Calculated properties

At the GGA-PBEsol level, rhombohedral ordered Sn0.25Si0.25Ge0.5 (space group R3m, no. 160) ((10-10) biaxial strain, ε = +2%) shows a computed E_gap of 0.00 eV.
At the RPBE level, trigonal MgSiN2 (space group P3m1, no. 156) shows a volume of 11.4 Å^3/atom.
According to GGA-PBEsol, tetragonal lanthanum scandium nickel oxide (LaScNiO4) (space group I4mm, no. 107) has a volume of 11.6 Å^3/atom.
At the GGA-PBE level, tetragonal hafnium titanium silicide (HfTi2Si2) (space group I4/mmm, no. 139) ((110) biaxial strain, ε = -2.4%) shows a volume of 16.1 Å^3/atom.
According to PET-OMAD-S (machine-learned potential), orthorhombic ordered GaP0.25Sb0.75 (space group Pmm2, no. 25) has a volume of 26.1 Å^3/atom.
According to r²SCAN, trigonal hafnium molybdenum nitride (HfMoN2) (space group P-3m1, no. 164) (+0.75% uniaxial deformation along [1-100]) (remark: doubtful) has a ⟨v_F⟩ of 3.579 10⁵ m/s.
According to GGA-PBEsol, Ag2TeO3 (space group C2/m) (-3% uniaxial strain along [100], other dimensions held) has a strain energy of 3.254 meV/atom and a stress along the uniaxial loading direction (positive for tension) of -1.680 GPa.
Experiment gives Ag2O (anti-CdI2 type, P-3m1) a = 3.072, c = 4.941 Å (high-temperature/high-pressure form). Experiment gives unstrained Ag2O (Pn-3m) a density of 7.14 g/cm³ (298 K). At the r²SCAN level, hexagonal Ag2O ((0001) biaxial strain, ε = +4.5%) shows a cell parameter a of 3.321 Å, a c of 4.610 Å, a density of 8.740 g/cm³, a mean nearest-neighbour distance of 2.328 Å, a minimum first-shell distance around Ag of 2.328 Å and a longest Ag bond length in the first coordination shell of 2.328 Å.
When Mn2P (P-62m) is measured, the volume is 12.26 Å³/atom (diffraction). At the PW91 level, hexagonal manganese phosphide (Mn2P) (space group P-62m, no. 189) shows a volume of 11.8 Å^3/atom.
At the GGA-PBE level, rhombohedral ZnSiSe3 (space group R3c, no. 161) shows a ΔE_f of -0.24 eV/atom.
According to HSE06@PBE, orthorhombic Ga3AlP2As2 (space group Amm2, no. 38) (ε = +2.4% along [010], all other strain components zero) has a computed direct gap E_g,dir of 1.549 eV.
According to r2SCAN+D4, cubic intermetallic Li3Au (space group Fm-3m, no. 225) has a computed E_gap of 0.00 eV.
At the GGA-PBE level, W2CoC2 (space group P4/mbm) shows a largest atomic spin magnetic moment of 0.000 μB.
At the GGA-PBEsol level, HfTiCr2N4 (space group P2/m) shows an average Cr-site bond length (6 nearest neighbors) of 2.076 Å.
According to LAK, MgSnO2 (space group P21/m) (-0.5% uniaxial strain along [010]) has a m_h* (harmonic average over directions) of 1.483 m₀.
According to GFN1-xTB (tight binding), In4PAs3 (space group R3m) (+4.5% biaxial strain in the (0001) plane) has a strain energy of 30.03 meV/atom and a mean in-plane stress σ_∥ (positive = tensile) of 3.794 GPa.
According to PW91, cubic lanthanum ruthenium aluminum oxide (La2RuAlO6) (space group Fm-3m, no. 225) has a DOS within ~0.2 eV of E_F of 0.367 states/eV per atom, a near-E_F spin polarization of -54.16 % and a largest atomic spin magnetic moment of 0.580 μB.
According to GGA-PBEsol, orthorhombic intermetallic MnFeNi2 (space group Pmmm, no. 47) has a ΔE_f of -0.04 eV/atom.
According to WC, rhombohedral intermetallic FeAg (space group R-3m, no. 166) ((10-10) biaxial strain, ε = -0.8%) has a magnetization M of 1.42 μB per atom.
At the SevenNet-0 (machine-learned potential) level, monoclinic indium gallium aluminum nitride (InGaAl2N4) (space group Cm, no. 8) (biaxially strained by +2% in the (001) plane, cell otherwise fixed) shows a strain energy of 11.96 meV/atom and a mean in-plane stress σ_∥ (positive = tensile) of 7.488 GPa.
Measurements on unstrained BaTiO3 (R3m) find a volume of 12.83 Å³/atom (diffraction). According to r²SCAN, rhombohedral BaTiO3 (space group R3m) (-1.5% uniaxial strain along [0001]) has a volume of 12.9 Å^3/atom.
According to PBE+U, rhombohedral europium osmium carbide (EuOs12C6) (space group R-3m, no. 166) has a magnetization M of 0.36 μB per atom.
According to PBE+rVV10L, B2 MnNi (space group Pm-3m, no. 221) ((110) biaxial strain, ε = +1.2%) (remark: not the ground state) has a DOS within ~0.4 eV of E_F of 0.838 states/eV per atom and a largest atomic spin magnetic moment of 3.440 μB.
According to SevenNet-l3i5 (machine-learned potential), cubic rubidium mercury chromium fluoride (Rb2HgCrF6) (space group Fm-3m, no. 225) has a bulk modulus B_0 of 36 GPa.